Calculated properties

PET-OMat-S (machine-learned potential) gives TaZrSe2Te2 (space group Cm, no. 8) (remark: doubtful: it includes the strain energy of another functional's geometry) a formation energy of -0.77 eV per atom.

PBEsol predicts that TiZrBa2O6 (space group P4/mmm, no. 123) has a density of 6.202 g/cm³, a mean distance to the nearest neighbour of 2.173 Å, a lattice constant a of 4.097 Å, a lattice constant c of 8.131 Å and a mean distance from the Ba site to its 12 nearest neighbours of 2.890 Å.

PBE+D3(BJ) predicts that Ti2SiTe6 (space group C2/m, no. 12) (under biaxial strain of -1% in the (001) plane) has a density of states within about 0.2 eV of the Fermi level of 0.461 states/eV per atom and a mean in-plane stress, positive in tension of -1.051 GPa.

PBEsol gives W2TaN3 (space group Amm2, no. 38) a density of states within about 0.2 eV of the Fermi level of 0.442 states/eV per atom.

PBEsol gives D022 NbAl3 (space group I4/mmm) (+1.2% uniaxial strain along [001]) a lattice constant a of 3.817 Å, a lattice constant c of 8.669 Å, a density of 4.571 g/cm³, a mean distance to the nearest neighbour of 2.699 Å, a shortest distance from Nb to its first shell of neighbours of 2.699 Å and a longest distance from Nb to its first shell of neighbours of 2.888 Å. Experiment gives unstrained NbAl3 (DO22, I4/mmm) a density of 4.5 g/cm³ (approximate). Experiment gives unstrained NbAl3 (D0_22, I4/mmm) a = 3.845, c = 8.601 Å.

LDA gives ScN (scandium nitride) (space group P6_3/mmc, no. 194) (+2.25% [0001]/[1-100] shear strain) a mean distance to the nearest neighbour of 2.117 Å, a shortest distance from N to its first shell of neighbours of 2.117 Å and a longest distance from N to its first shell of neighbours of 2.212 Å.

PET-OMat-S (machine-learned potential) gives MnFe2Si (space group Fm-3m) (+1% uniaxial strain along [111]) a volume of 10.9 Å³ per atom. Experiment gives unstrained MnFe2Si (Fm-3m) a volume of 10.92 Å³/atom (diffraction).

r2SCAN predicts that PdCo (space group R-3m, no. 166) (-1.5% [0001] uniaxial strain) has a magnetic moment of 1.10 μB per atom. Experimentally, unstrained PdCo (alloy, Fm-3m) has a saturation moment per atom of 1.165 μB (magnetic induction).

r2SCAN predicts that Mn2Ge2O7 (space group C2/m, no. 12) has a magnetic moment of 0.73 μB per atom.

LDA predicts that γ-titanium monohydride (space group P4_2/mmc, no. 131) (pressurized to 5 GPa) has a calculated band gap of 0.00 eV.

PBEsol predicts that InVLu (space group Fmm2, no. 42) (under biaxial strain of -1.5% in the (010) plane) has a longest distance from Lu to its first shell of neighbours of 3.536 Å and a strain normal to the (010) plane of 0.886 %.

PBE gives TiZrN2 (space group C2/m, no. 12) a formation energy of -1.70 eV per atom.